{"formula": "Ge1 In2 Te4", "case": "nanosheet", "xc": "WC", "density of states within about 0.4 eV of the Fermi level [states/eV per atom]": 0.297}
{"formula": "Co1 Cu2 O3 (100) surface", "sg": "Pmmn, no. 59", "case": "3.8 Å film", "xc": "DFT (PBE)", "remark": "not the ground state", "electron affinity [eV]": 5.66}
{"formula": "Br1 In1", "sg": "Cmcm, no. 63", "experimental value": "a = 4.46, b = 12.39, c = 4.73 Å (diffraction, on the paper's own axes)", "xc": "DFT (PBE)", "lattice constant a [Å]": 4.627, "lattice constant b [Å]": 12.68, "lattice constant c [Å]": 4.668}
{"formula": "B4 Ir6 Lu1 Y1", "sg": "P6/mmm, no. 191", "xc": "SCAN", "density of states within about 0.4 eV of the Fermi level [states/eV per atom]": 0.326}
{"formula": "F4 Mg1 Zn1", "sg": "Cmmm, no. 65", "xc": "HSE06@PBE", "calculated smallest direct gap [eV]": 7.372}
{"formula": "Fe", "case": "(0001) film, about 10 Å thick", "xc": "DFT (LDA)", "remark": "doubtful", "density of states within about 0.2 eV of the Fermi level [states/eV per atom]": 1.657}
{"formula": "In2Ga2Se3Te", "sg": "P3m1", "case": "Cd substituting for Ga (next to 1 In and 3 Se), 1 in 8", "xc": "PBE+D3(BJ)", "remark": "doubtful: the moment doesn't fit the electron count, so bands are partly filled on this k-mesh", "net spin moment of the cell [μB]": 0.541, "largest spin moment on one atom [μB]": 0.026}
{"formula": "Pd1 S1 Se1", "sg": "Pca21, no. 29", "case": "antimony-on-sulfur substitution, 1 in 8", "xc": "DFT (PBEsol)", "lattice constant a [Å]": 7.003, "lattice constant b [Å]": 5.807, "lattice constant c [Å]": 5.732, "mean distance from the doped site to its 3 nearest neighbours [Å]": 2.575, "change in volume per atom [%]": -3.652}
{"formula": "Al6 Nb1 Ti1 (010) surface", "sg": "C2/m, no. 12", "case": "3.8 Å film", "xc": "DFT (r2SCAN)", "density of states within about 0.2 eV of the Fermi level [states/eV per atom]": 0.809}
{"formula": "Co1 Pt1 Si4 (101) surface", "sg": "P4/mmm, no. 123", "case": "9.6 Å film", "xc": "DFT (PBEsol)", "work function [eV]": 4.97}
{"formula": "α-WSi2", "experimental value": "a = 3.212, c = 7.88 Å (tetragonal), density = 9.8 g/cm³", "xc": "DFT (PBE)", "lattice constant a [Å]": 3.231, "lattice constant c [Å]": 7.878, "density [g/cm³]": 9.692, "mean distance to the nearest neighbour [Å]": 2.616, "shortest distance between two atoms [Å]": 2.609}
{"formula": "Al2 As3 Ga1 In3 Sb3", "sg": "Cm, no. 8", "case": "germanium-on-indium substitution (site 2 of 2), 11.1% Ge", "xc": "DFT (PBE)", "density of states within about 0.4 eV of the Fermi level [states/eV per atom]": 0.125}